| Crystal | Space group | System | Functional | Remark | Computed band gap [eV] | experiment |
|---|---|---|---|---|---|---|
| CdCl2 | Pbcn | - | HSE06@PBE | - | 3.83 | CdCl2 (phase not stated): band gap 6.7 eV (35 K, approximate, onset of interband transition above exciton peak, reflectance) |
| layered hexagonal AlN | P63/mmc | - | GW (G0W0 from PBE) | - | 4.95 | AlN (phase not stated): band gap 6.2 eV (298 K, second group's measurement, ±0.1 eV, optical absorption) |
| Pb2HfNbO6 | P4/mmm | +1% uniaxial strain along [001] | revTPSS | - | 0.00 | - |
| NbW2 | I4/mmm | - | DFT-r2SCAN | - | 0.00 | - |
| SnO2 | P4_2/nmc | - | DFT-HSE06 | - | 2.67 | SnO2 (rutile, P42/mnm): band gap 3.7 eV (0 K) |
| MgZn5O6 | P31m | -1% biaxial strain in the (10-10) plane | PBE0@PBE | - | 3.62 | - |
| Ru2NiGe2Si | P3m1 | - | DFT-r2SCAN | - | 0.00 | - |
| GaAlS3 | Cc | - | GW (G0W0 from PBE) | - | 3.67 | - |
| LaAgO2 | R-3m | - | r2SCAN+D3(BJ) | - | 3.34 | - |
| ZrBr2 | - | two-dimensional (2D) nanosheet | DFT-PBEsol | - | 0.57 | - |
| ordered Mg0.75Zn0.25O | Pm-3m | - | RPBE | - | 2.20 | - |
| Co3Pd3In2Sn2 | Pmm2 | on the lattice of Co3Pd3In2Bi2 | PBE+rVV10L | - | 0.00 | - |
| Ca4Li2PbBi | R-3m | - | r2SCAN+rVV10 | - | 0.00 | - |
| Tl2BiSbTe4 | C2/m | - | DFT-PBE | - | 0.25 | - |
| InS | I4/mcm | at 2 GPa | SCAN | - | 0.27 | InS (orthorhombic, Pnnm) at ambient pressure: band gap 2.11 eV (single crystal, 10 K, optical absorption) |
| ordered ScIn0.5Ga0.5O3 | Cm | +1.5% uniaxial strain along [010], other dimensions held | DFT-r2SCAN | - | 3.49 | - |
| NiAs2 | C2/c | +3% uniaxial strain along [001] | SCAN | - | 0.18 | unstrained NiAs2 (β, rammelsbergite, marcasite type, Pnnm): band gap 0.05 eV (ceramic, thermal gap, approximate, from data at 400-500 K, resistivity vs temperature) |
| InTiF4 | P-43m | - | LDA+U | - | 0.00 | - |
| TeSO6 | R-3 | at 4.5 GPa | DFT-PBEsol | doubtful | 1.49 | - |
| wurtzite GaN | P6_3mc | -1.5% biaxial strain in the (0001) plane | GW (G0W0 from PBE) | - | 2.93 | unstrained GaN (wurtzite, P63mc): band gap 3.4 eV (at Γ) |
| GeO2 | P4_2/mnm | on the lattice of TiO2 | DFT-HSE06 | - | 2.11 | unstrained GeO2 (rutile, P42/mnm): band gap 4.6 eV (single crystal, spectroscopic ellipsometry) |
| B12PbSi | P4/mmm | - | DFT-HSE06 | - | 0.87 | - |
| cubic perovskite YAlO3 | Pm-3m | - | B3LYP+D3(BJ)-ATM | - | 4.82 | - |
| Si2GeSn | R3m | -3% biaxial strain in the (10-10) plane | DFT (LDA) | - | 0.00 | - |
| NbSi3C2Ge2 | Cmm2 | - | DFT-PBE | - | 0.00 | - |
| ordered AlSe0.25S0.75 | P3m1 | on the lattice of Ga4SeS3 | r2SCAN+D3(BJ) | - | 1.41 | - |
| CuSn3 | C2/m | at 2 GPa | DFT (LDA) | - | 0.00 | - |
| Ti2NbCN2 | Imm2 | on the lattice of Ti2HfCN2 | DFT (LDA) | - | 0.00 | - |
| chalcopyrite BeSiN2 | I-42d | +1.2% uniaxial strain along [001] | DFT-PBEsol | - | 3.44 | - |
| Cd2PbSSe2 | I-4m2 | on the lattice of Cd2HgSSe2 | DFT (LDA) | - | 0.87 | - |
| Ti2P4Se | P-6m2 | - | DFT-PBE | - | 0.00 | - |
| zinc-blende BP | F-43m | - | GW (G0W0 from PBE) | - | 1.92 | band gap 2.0 eV (zinc blende) |